{"compound": "hcp lutetium", "system": "under biaxial strain of +3% in the (0001) plane, other dimensions fixed", "method": "DFT-PBEsol", "lowest ω_opt(Γ) (< 0 if imaginary) [1/cm]": 73.15, "phonon-induced electrical resistivity parallel to the basal plane at 300 K [μΩ·cm]": 55.36, "c-axis ρ_e-ph at 300 K [μΩ·cm]": 23.91, "electron-phonon mass enhancement parameter λ": 0.517, "electronic MFP λ_e (T = 300 K) [nm]": 2.848, "observed": "unstrained Lu (P63/mmc): resistivity 76.6 μΩ cm (in the basal plane, 295 K, handbook value), resistivity 34.7 μΩ cm (along c, 295 K, handbook value), electron–phonon coupling constant 0.31"}
{"compound": "rhombohedral ordered Hg0.5Mg0.5S", "space_group": "R3m", "method": "DFT-PBEsol", "remark": "doubtful", "low-frequency dielectric constant": 12.4}